rev-vdW-DF2 gives Ag₇Ga (Fmmm, #69) a DOS near EF (about ±0.2 eV) of 0.278 states/eV per atom. OFR2 predicts that Fe₇Co₅PtNi (P4mm, #99) (at 5 GPa) has a DOS near EF (about ±0.4 eV) of 0.809 states/eV per atom, an electron spin polarization in an energy window around EF of -64.80 % and a largest on-site spin moment of 2.929 μB. DFT-PBEsol gives α-UCdO₄ (+4.5% biaxial strain in the (0001) plane) an ε(0) of 26. r²SCAN+D3(BJ) gives beta-InSe (remark: without LO-TO splitting) a highest optical phonon frequency at Γ of 229 1/cm. Experimentally, it has a highest zone-centre phonon of 227 cm⁻¹ (micro-Raman at room temperature). r²SCAN+D4 gives C16H11IO (P1) an E_f of -0.1 eV per atom. PET-OMat-S+D3(BJ) (machine-learned potential) predicts that Ba₂Cu₄Sn₂SeS₅Te₂ (P1, #1) has an E_f of -0.7 eV per atom. PBEsol+SOC gives Sb4MnSe8 (R-3m) a DOS near EF (about ±0.4 eV) of 0.395 states/eV per atom, a largest on-site spin moment of 3.688 μB and a largest magnitude of the atomic orbital moment μL of 0.032 μB. DFT-r2SCAN predicts that LuScO3 (R3m) has an electron effective mass m* of 0.90 m_0.